First-principles data

Formula, Space group, System, observed, Theory, Volume [Å³ per atom]
AgAl, P-3m1, -, AgAl (R-3m): volume 17.18 Å³/atom (diffraction), DFT (PBE), 17.1
lanthanum scandium oxide, P-6m2, -, LaScO3 (Pnma): volume 13.31 Å³/atom (diffraction), r2SCAN meta-GGA, 18.7
NbAl, I41/amd, -, -, PET-OMAD-S (machine-learned potential), 16.5
rutile GeO2, P42/mnm, -, volume 9.21 Å³/atom (diffraction), optB86b-vdW, 9.5
B2 cobalt monoaluminide, Pm-3m, uniaxially strained by +2.25% along [110], -, DFT (PBE), 11.6
hcp rhenium, -, -, volume 14.71 Å³/atom (diffraction), DFT-LDA, 14.3
ordered SnTe0.75Se0.25, Pm-3m, -, -, PET-OMAD-S (machine-learned potential), 30.0
wurtzite zinc(II) sulfide, -, -, volume 19.81 Å³/atom (diffraction), DFT (PBEsol), 19.2
rock-salt lanthanum monoantimonide, -, ε_biax = -1% in the (001) plane, unstrained LaSb (Fm-3m): volume 34.17 Å³/atom (diffraction), r2SCAN meta-GGA, 34.7
wurtzite zinc(II) oxide, P63mc, -, "volume 11.90 Å³/atom (293 K, diffraction)", DFT (PBE), 12.3
TiRhAl2, P4/mmm, -, -, DFT (PBE), 15.1
L12 PtCu3, -, uniaxially strained by -1.2% along [001], -, MEAM (force field), 12.7